Calculated properties

crystal  symmetry  case  functional  remark  ΔEf [eV atom⁻¹]  observed
Rb5Ag3  P3m1  -  PET-OMAD-S (machine-learned potential)  -  0.19  -
Ga2AlP3  P3m1  -  r2SCAN+D3(BJ)  -  -0.59  -
Li3SbNi2O6  C2/m  C2/m order with 56% unlike pairs  DFT-PBEsol  doubtful: it includes the strain energy of another functional's geometry  -1.40  -
NbRuCoAg  Pmmm  -  MACE-MPA-0 (machine-learned potential)  doubtful: it relaxed to a cell whose proportions differ from the given one's by over 8%  0.16  -
Mo4SSeTe6  Pm  -  DFT (LDA)  doubtful: it includes the strain energy of another functional's geometry  -0.42  -
CsI3  I4/mmm  -  MACE-MPA-0 (machine-learned potential)  doubtful: it relaxed to a cell whose proportions differ from the given one's by over 8%  -0.84  CsI3 (Pnma): formation enthalpy -361.9 kJ/mol (298.15 K, National Bureau of Standards evaluation of measurements)
OsFeNi6  C2/m  -  DFT-PBE  -  0.02  -
TaNbP2  P4/mmm  -  PET-MAD-S 1.6 (machine-learned potential)  -  -0.55  -
InHgO  P4/mmm  -  SevenNet-l3i5 (machine-learned potential)  doubtful: it relaxed to a cell whose proportions differ from the given one's by over 8%  -0.22  -
CoZnO2  P3m1  -  DFT-PBE  not the ground state  -1.03  -
B2PSb  R3m  -  DFT (LDA)  doubtful: it includes the strain energy of another functional's geometry  0.12  -
PbCdSSe  Pmm2  -  PET-OMAD-S (machine-learned potential)  -  -0.45  -
GaAl3N4  Pm  -  MACE-MPA-0 (machine-learned potential)  -  -1.23  -
Mg3ZnO4  Cm  -  DFT (LDA)  -  -2.46  -
HfGe3O8  C2/m  -  DFT-PBEsol  -  -2.14  -
MnCoFe6  R-3m  -  DFT-PBE  doubtful: it includes the strain energy of another functional's geometry  0.04  -
WReSe4  P-6m2  -  PET-OMat-S (machine-learned potential)  doubtful: it includes the strain energy of another functional's geometry  -0.32  -
PdO2  Fm-3m  -  MACE-MPA-0 (machine-learned potential)  -  -0.18  -
fergusonite YTaO4  C2/c  -  DFT-PBE  doubtful: it includes the strain energy of another functional's geometry  -3.31  formation enthalpy -2067 kJ/mol (powder, 298 K, oxide melt solution calorimetry)
BN  P-6m2  -  PET-OMAD-S (machine-learned potential)  doubtful: it includes the strain energy of another functional's geometry  -1.36  BN (phase not stated): formation enthalpy -1.318 eV/atom (298 K)
Ni3AgCu2Bi2  Pmm2  -  DFT-PBE  -  0.16  -
Ta10Ge3Si3  Fmm2  -  DFT-PBE  -  -0.43  -
rock-salt SiC  Fm-3m  -  PW91  doubtful: it includes the strain energy of another functional's geometry  0.49  SiC (phase not stated): formation enthalpy -15 kcal/mol (298 K)
Al3NPAs  P3m1  -  DFT-PBE  doubtful: it includes the strain energy of another functional's geometry  -0.49  -